First-principles data

When InDy2Se (P6_3/mmc, hexagonal) is calculated with DFT-r2SCAN (remark: 4f moments left out), the total magnetic moment per atom is 0.00 μB per atom. We ran DFT-r2SCAN on AlSc3Si2 (Immm, orthorhombic) and found that its elongation of the equilibrium crystal shape is 1.16, its Wulff shape flatness is 1.05, its weighted surface energy γ̄ (Wulff shape) is 1.326 J/m², its formation energy E_f of 5 nm NPs is -0.519 eV per atom and its sphericity of the Wulff shape is 0.91. We ran DFT-r2SCAN on a neutral O vacancy in K2HfO3 (P63/mcm) and found that its ΔM_tot per vacancy is 0.00 μB. When tetragonal spinel V2MnO4 (I4_1/amd, tetragonal) is calculated with DFT-r2SCAN, the average volume per atom is 10.9 A^3/atom. In experiments on V2MnO4 (Fd-3m), the volume is 11.04 Å³/atom (diffraction).